DFT results

When BaYCuTe2Se (Cmcm) is calculated with r2SCAN+rVV10, the volume is 28.7 Å³ per atom.
When Na2PdPtCuAg (P-1) is calculated with r2SCAN meta-GGA, the volume is 17.6 Å³ per atom.
We ran r2SCAN meta-GGA on Na₂Mg₂NiGa₄Al₁₈Ti₂O₄₁ (Cm, #8) and found that its volume is 10.0 Å³ per atom.
When La₂₃ThOTe₄₆ (P1, #1) is calculated with r2SCAN meta-GGA, the volume is 32.7 Å³ per atom.
In experiments on CuSe (P63/mmc), the volume is 19.31 Å³/atom (diffraction). When orthorhombic CuSe is calculated with r2SCAN meta-GGA, the volume is 19.6 Å³ per atom.
When Li₇BiS₂ (C2/m, #12) is calculated with r2SCANh, the volume is 17.0 Å³ per atom.
We ran r2SCAN+rVV10 on RaO₂ (I4/mmm, #139) and found that its volume is 17.8 Å³ per atom.
When ThHfC₂ (R3̄m, #166) is calculated with GGA-PBEsol, the volume is 15.2 Å³ per atom.